Calculations on V2Co2O7 (C2/c) with HSE06 yield a magnetic moment per atom of 0.55 μ_B/atom.
Calculations on GaFeVC (P-3m1) with HISS yield a magnetic moment per atom of 0.56 μ_B/atom.
With WC, we obtain for Hf2Si (I4/mcm) (-1.5% uniaxial strain along [100]) a DOS within ~0.2 eV of EF of 0.419 states/eV per atom.
With r2SCAN+rVV10, we obtain for Pd5PbAs (P4/mmm) a DOS within ~0.2 eV of EF of 0.443 states/eV per atom.
With PET-OMat-S (machine-learned potential), we obtain for Zn6MgTe7 (R3m) (remark: without LO-TO splitting) a highest optical phonon frequency at Γ of 276 cm-1.
Calculations on Y3Si2C2 (I4/mmm) (on the lattice of U3Si2C2) with PBEsol yield a lowest optical phonon frequency at Γ (imaginary shown as negative) of 86.50 cm-1.
With EAM (force field), we obtain for Ta2Co (I4/mcm) (-1% biaxial strain in the (110) plane) a cell volume per atom of 15.6 Å3/atom. In the lab, unstrained Ta2Co (I4/mcm) shows a volume of 15.49 Å³/atom (diffraction).
Calculations on C6H11NO2 (Pna21) (at 4 GPa) with HSE06+D3 (remark: doubtful: the cell isn't fully relaxed) yield an average electron effective mass of 1.77 m₀.
With WC, we obtain for NiCdO2 (Pmmm) a maximum atom-resolved spin moment of 1.418 μB.
With HSE06, we obtain for ordered CoSe0.5S0.5 (P-3m1) (remark: doubtful: it includes the strain energy of another functional's geometry) a formation enthalpy of -0.13 eV per atom.
With HSE06, we obtain for Pd2PtCoSi5 (P3m1) (+3% uniaxial strain along [0001], other dimensions held) a DOS within ~0.2 eV of EF of 0.265 states/eV per atom, an E_strained − E_unstrained of 7.196 meV/atom and a uniaxial stress σ (positive in tension) of 5.404 GPa.
Calculations on Cd2La2Ge (Cmcm) with MACE-MPA-0 (machine-learned potential) (remark: without LO-TO splitting) yield a highest optical phonon frequency at Γ of 157 cm-1.
Calculations on PtNa2C6N6 (P-31m) with PBEsol yield a calculated bandgap of 5.68 eV.
Calculations on In3Ga2NSb4 (Imm2) with LDA (remark: doubtful: it includes the strain energy of another functional's geometry) yield a formation enthalpy of 0.04 eV per atom.
With r2SCAN, we obtain for Zn3Ni6V2Ta (Cmmm) a bulk elastic modulus of 193 GPa.
With DD-PBE0, we obtain for SrPbCl6 (R-3m) a calculated bandgap of 2.94 eV.
With r2SCAN, we obtain for Sc2BC2 (I4/mmm) (+1.5% biaxial strain in the (001) plane) a DOS within ~0.2 eV of EF of 0.364 states/eV per atom, an E_strained − E_unstrained of 5.703 meV/atom and an average in-plane stress (tensile positive) of 5.097 GPa.
Calculations on NiHfSi3 (P2/m) (+1.6% biaxial strain in the (100) plane) with HSE06 yield a calculated bandgap of 0.00 eV.
Calculations on In2CoFe4 (R-3m) (+1.5% uniaxial strain along [0001]) with r2SCAN yield a DOS within ~0.2 eV of EF of 0.596 states/eV per atom, a near-EF spin polarization of -42.15 % and a maximum atom-resolved spin moment of 2.733 μB.
Calculations on Ni2MnAs (P4/mmm) with PBEsol yield a DOS within ~0.4 eV of EF of 0.634 states/eV per atom and a maximum atom-resolved spin moment of 2.902 μB.
Calculations on Rh5ScSb (P4/mmm) with PBEsol+DMFT yield a calculated bandgap of 0.00 eV.
Calculations on Li2Ba2STeF2 (P4mm) with HSE06 yield a calculated direct gap Eg,dir of 3.494 eV.
With HSE06, we obtain for PtSn4-type Sn4Ir a calculated bandgap of 0.00 eV. When Sn4Ir (I41/acd) is measured, the band gap is 0 eV (a metal, no gap).
With rVV10, we obtain for ordered ReS0.5Se0.5Te (P3m1) a lowest optical phonon frequency at Γ (imaginary shown as negative) of 10.49 cm-1.